Calculated properties

Within r2SCAN, from the optical spectrum, YPd2Cd [Fm-3m] is found to have a Drude plasma frequency of 6.53 eV.
In experiments on Cu2NiSn (Fm-3m), the volume is 13.26 Å³/atom (diffraction). Within DFT-r2SCAN, Cu2NiSn [F-43m] is found to have a volume of 13.4 Å³ per atom.
Within DFT-r2SCAN, KSi2N3 [Cc, monoclinic] is found to have an effective mass of electrons of 0.76 m_e.
Within DFT-r2SCAN, YbGa2 [P6/mmm, hexagonal] is found to have a D_calc of 8.47 g/cm3, an energy above the lowest-energy combination of other phases of 37 meV atom⁻¹, a cohesive energy (E_coh) of 3.20 eV/atom and an electronic density of states at the Fermi level N(EF) of 0.67 per eV per atom.